Computed values

| Formula | Space group | System | Method | Remark | Result | lab value |
|---|---|---|---|---|---|---|
| CsCaLaCl6 | P312 | - | WC | doubtful: it includes the strain energy of another functional's geometry | energy of formation -2.38 eV per atom | - |
| In2Al3PAs4 | I-4m2 | at 4 GPa | PET-OMAD-S (machine-learned potential) | - | volume 23.0 Å³ per atom | - |
| Ba-Ca-La-Ir compound BaCaLa2Ir | P4/mmm | - | PET-OMAD-S (machine-learned potential) | - | bulk modulus 36 GPa | - |
| Zr-Zn compound ZrZn2 | P-62m | - | PBEsol | - | volume 16.4 Å³ per atom | ZrZn2 (Fd-3m): volume 16.86 Å³/atom (diffraction) |
| Ti4AlN2S | P-6m2 | with the lattice vectors of Ti4AlC2S | PBEsol | - | computed band gap 0.00 eV | - |
| Ba4PbTeSe4 | I4/m | with the lattice vectors of Sr4PbTeSe4 | r²SCAN | - | lowest optical phonon at the zone centre (negative if imaginary) 39.54 cm⁻¹; mean electronic relative permittivity 6.907; long-wavelength refractive index (mean over directions) 2.628; birefringence (extraordinary less ordinary index) 0.382 | - |
| LuO | P63/mmc | on the lattice of ScO | r²SCAN | doubtful | mean Fermi velocity 4.210 10⁵ m/s | - |
| Ir-Pt-Ni-Al compound IrPtNiAl3 | P4mm | - | PBEsol | - | energy of formation -0.85 eV per atom | - |
| Y-Pd-Li-Ag compound Y6Pd2Li3Ag | I4mm | - | r²SCAN | - | density of states within about 0.4 eV of the Fermi level 0.795 states/eV per atom; highest zone-centre vibration of the computed cell 343.1 cm⁻¹; energy of mixing from Y3PdAg2 and Y3PdLi2 in the P4/mmm structure -11.78 meV/atom | - |
| Ge4Sn | R3m | - | PBEsol | - | energy of formation 0.04 eV per atom | - |
| silver mercury tin selenide (Ag2HgSnSe4) | I-42m | - | PET-OMAD-S+D3(BJ) (machine-learned potential) | - | volume 26.4 Å³ per atom | Ag2HgSnSe4 (Pmn21): volume 27.13 Å³/atom (diffraction) |
| Hf-Mn-Pt-Rh compound HfMnPtRh | F-43m | - | PET-OMat-S (machine-learned potential) | without LO-TO splitting | top optical phonon 180 cm⁻¹ | - |
| TlBiSTe | R3m | with the lattice vectors of KBiSTe | HSE06 | - | computed smallest direct gap 1.030 eV | - |
| galena (PbS) | Fm-3m | -2% biaxial strain in the (111) plane | PET-OMAD-S (machine-learned potential) | - | energy relative to the unstrained cell 3.653 meV/atom; mean in-plane stress, positive in tension -1.159 GPa | - |
| barium calcium lanthanum oxide (BaCaLa2O5) | Immm | - | r2SCAN+D3(BJ)-ATM | without LO-TO splitting | top optical phonon 695 cm⁻¹ | - |
| K2C4N4IBr | C2/m | - | PBEsol | - | mean electron mass 1.57 electron masses | - |